Simulation summary

* rhombohedral Li2TaPO6 (space group R-3): DFT (PBE) lowest zone-center optical phonon frequency (negative if imaginary) 110.2 cm⁻¹
* hexagonal Al2ZnSnO6 (space group P-6m2): DFT (PBEsol) average DOS within approximately ±0.2 eV of the Fermi level 0.091 states/eV per atom
* Li2CdSnS4 (space group I-42m): PET-OMat-S+D3(BJ) (machine-learned potential) ΔE_f -1.0 eV atom⁻¹
* hexagonal La2BiInO6 (space group P-6m2): DFT (PBE) reciprocal of the direction-averaged inverse hole effective mass 1.157 mₑ
* Ba2S3 (space group I41md), +3% uniaxial strain along [001]: DFT (PBEsol) lowest zone-center optical phonon frequency (negative if imaginary) 32.12 cm⁻¹, ⟨ε_∞⟩ 5.629, mean long-wavelength refractive index 2.373
* wurtzite aluminium nitride (space group P63mc), -2% [0001] uniaxial strain: PBE+D2 (remark: without LO-TO splitting) highest phonon wavenumber at q = 0 (without LO–TO splitting) 739 cm⁻¹; vs experimental value: AlN (F-43m): highest zone-centre phonon 646 cm⁻¹ (film, infrared spectroscopic ellipsometry)
* orthorhombic Y3In5N8 (space group Cmm2): DFT (LDA) ΔE_f -0.8 eV atom⁻¹
* monoclinic W2S3Se (space group Cm), under biaxial strain of -1% in the (100) plane: GFN1-xTB (tight binding) strain energy 2.517 meV per atom, average in-plane stress (σ_xx + σ_yy)/2 (tensile > 0) -2.387 GPa